Experimentally, Ba2MgMoO6 (Fm-3m) has a band gap of 2.7 eV (powder, diffuse reflectance).
Q: What does DFT-HSE06 give for Ba2MgMoO6 (Fm-3m)?
A: The calculated least direct gap is 3.50 eV.

Q: What does DFT-HSE06 give for Li3OCl (Pm-3m)?
A: The calculated least direct gap is 6.43 eV.

Task: estimate the DFT-HSE06 result for Ca2MnWO6 (No. 146).
Answer: calculated least direct gap 3.48 eV, density 5.57 g/cm³ and energy above competing phases 22 meV/atom

Q: What does DFT-HSE06 give for LiGaSnSe4 (No. 82)?
A: The calculated least direct gap is 2.30 eV.

Task: estimate the DFT-HSE06 result for Li2Cu2ZrSe4 (No. 12).
Answer: calculated least direct gap 0.60 eV and calculated band gap with spin-orbit coupling 0.55 eV

Q: What does DFT-HSE06 give for cristobalite-type BPO4?
A: The calculated least direct gap is 9.76 eV.

Q: What does DFT-HSE06 give for LaIrO3 (Pnma)?
A: The calculated least direct gap is 2.30 eV.

When MgCr2O4 (Fd-3m) is measured, the band gap is 3.1 eV (nanostructure).
Q: What does DFT-r2SCAN give for MgCr2O4 (No. 227)?
A: The calculated least direct gap is 2.79 eV.

Q: What does DFT-HSE06 give for Mg6VO8 (No. 225)?
A: The calculated least direct gap is 2.95 eV, the density is 3.65 g/cm³ and the energy above competing phases is 36 meV/atom.

In experiments on CdTe (P63mc), the band gap is 1.47 eV (film, UV-Vis absorption).
Q: What does DFT-HSE06 give for wurtzite CdTe?
A: The calculated least direct gap is 1.55 eV.

Q: What does DFT-HSE06 give for Zn2GeS4 (I-42m)?
A: The calculated least direct gap is 3.60 eV, the density is 3.63 g/cm³ and the energy above competing phases is 17 meV/atom.

Q: What does r2SCAN+U give for Tl2CuAsO4 (P21)?
A: The calculated least direct gap is 2.21 eV.

Task: estimate the DFT-HSE06 result for Mg2SeS (No. 115).
Answer: calculated least direct gap 3.83 eV

In experiments on CdSiP2 (I-42d), the smallest direct gap is 2.71 eV (300 K, reflectance spectra).
Task: estimate the DFT-HSE06 result for CdSiP2 chalcopyrite.
Answer: calculated least direct gap 2.01 eV

Task: estimate the DFT-HSE06 result for Bi4As2Se3 (No. 164).
Answer: calculated least direct gap 0.44 eV

Q: What does r2SCANh give for NaCu2NbS4 (No. 40)?
A: The calculated least direct gap is 2.62 eV, the density is 3.21 g/cm³ and the energy above competing phases is 27 meV/atom.

Q: What does DFT-r2SCAN give for Ba2BiIrO6 (No. 148)?
A: The calculated least direct gap is 0.25 eV and the calculated band gap with spin-orbit coupling is 0.13 eV.

Q: What does DFT-HSE06 give for Bi2SeS2 (No. 166)?
A: The calculated least direct gap is 1.22 eV and the calculated band gap with spin-orbit coupling is 0.47 eV.

Q: What does DFT-HSE06 give for TaVO4 (No. 65)?
A: The calculated least direct gap is 2.93 eV, the density is 7.40 g/cm³ and the energy above competing phases is 38 meV/atom.

Task: estimate the DFT-HSE06 result for Sc2MoO6 (No. 136).
Answer: calculated least direct gap 3.08 eV

Task: estimate the DFT-HSE06 result for MgHgF4 (No. 14).
Answer: calculated least direct gap 4.33 eV and calculated band gap with spin-orbit coupling 4.14 eV

Q: What does r2SCAN+U give for NiTaO4 (I41md)?
A: The calculated least direct gap is 0.94 eV.

Task: estimate the DFT-HSE06 result for LiSiB (No. 216).
Answer: calculated least direct gap 3.13 eV

In the lab, CuGaS2 (I-42d) shows a band gap of 2.38 eV (chalcopyrite, 298 K).
Task: estimate the DFT-HSE06 result for chalcopyrite CuGaS2 (No. 122).
Answer: calculated least direct gap 2.14 eV

Q: What does DFT-HSE06 give for KYC8O8 (No. 124)?
A: The calculated least direct gap is 3.81 eV.

Task: estimate the DFT-HSE06 result for Al2SnO5 (No. 63).
Answer: calculated least direct gap 5.22 eV

Task: estimate the DFT-HSE06 result for AgCd2AlS4 (No. 31).
Answer: calculated least direct gap 2.65 eV

Q: What does DFT-HSE06 give for ZnBeSn2N4 (No. 82)?
A: The calculated least direct gap is 1.71 eV.

Q: What does DFT-HSE06 give for Ag2BeGeSe4 (No. 82)?
A: The calculated least direct gap is 1.69 eV and the calculated band gap with spin-orbit coupling is 1.64 eV.

Task: estimate the DFT-HSE06 result for SrCaH4 (No. 11).
Answer: calculated least direct gap 4.80 eV

Experiment gives Ru2Ge3 (P-4c2) a band gap of 0.34 eV (tetragonal (high-temperature), high-temperature phase, from resistivity, resistivity vs temperature). Experiment gives Ru2Ge3 (orthorhombic, Pbcn) a density of 9.23 g/cm³.
Q: What does DFT-HSE06 give for Ru2Ge3 (P-4c2)?
A: The calculated least direct gap is 0.77 eV, the density is 9.28 g/cm³ and the energy above competing phases is -85 meV/atom.

Task: estimate the DFT-HSE06 result for CaAl2Si2-type BaMg2As2 (P-3m1).
Answer: calculated least direct gap 2.16 eV